Computed values

compound	symmetry	system	functional	remark	result	lab value
TiTa<sub>2</sub>CN<sub>2</sub>	P-6m2, #187	-	PBE	-	near-Fermi-level density of states (DOS, window half-width ≈ 0.2 eV) 0.484 states/eV per atom; near-E<sub>F</sub> spin polarization 6.78 %; maximum atom-resolved spin moment 0.678 Bohr magnetons	-
BaAl2ZrO6	R32	-	PBEsol	-	effective mass of electrons 1.07 m0	-
Ta3AlC2	P63/mmc	-1.5% uniaxial strain along [0001]	r2SCAN	-	near-Fermi-level density of states (DOS, window half-width ≈ 0.4 eV) 0.186 states/eV per atom; E(ε) − E(0) 3.387 meV per atom; uniaxial stress (+ tensile, − compressive) -5.318 GPa	-
Sn<sub>3</sub>GeS<sub>4</sub>Se<sub>4</sub>	P-3m1, #164	-	GLLB-SC	-	reciprocal of the direction-averaged inverse hole effective mass 0.556 m0	-
CuTe<sub>2</sub>Cl	P2<sub>1</sub>/c, #14	-	r2SCAN+D4	-	theoretical band-gap energy 0.6 eV	optical gap = 1.2 eV (single crystal, 298 K, spectral reflectance)
Ca<sub>2</sub>Cu<sub>2</sub>CrO<sub>5</sub>	Cmmm, #65	-	r2SCAN	-	net magnetic moment μ 0.0 μB per atom	-
Ag<sub>3</sub>CdNiSe<sub>4</sub>	P-43m, #215	-0.5% uniaxial strain along [001]	PBE	-	theoretical density 5.899 g/cm³; average nearest-neighbor distance 2.565 angstrom; distance from selenium to the closest atom in its first coordination shell 2.498 angstrom; longest Se bond length in the first coordination shell 2.794 angstrom; ⟨ε<sub>⊥</sub>⟩ 0.216 %	-
MgHgZnTe3	P3m1	-4.5% biaxial strain in the (0001) plane	MACE-MPA-0 (machine-learned potential)	-	mean atomic volume 32 Å^3/atom	-
Pt2Au2CdGe	P-6m2	-	PBE	-	E<sub>form</sub> -0.1 eV/atom	-
Mg4TeSe3	R3m	-	HSE06	-	theoretical band-gap energy 2.4 eV	-
TaP	I41md	-	PBEsol	without LO-TO splitting	highest-frequency Γ mode without LO–TO splitting 410 cm-1	highest zone-centre phonon = 411 cm⁻¹ (single crystal, Raman at room temperature)
β-carborundum	-	-	PBEsol	doubtful: it includes the strain energy of another functional's geometry	energy per atom referenced to the R3m structure 0.94 meV per atom	-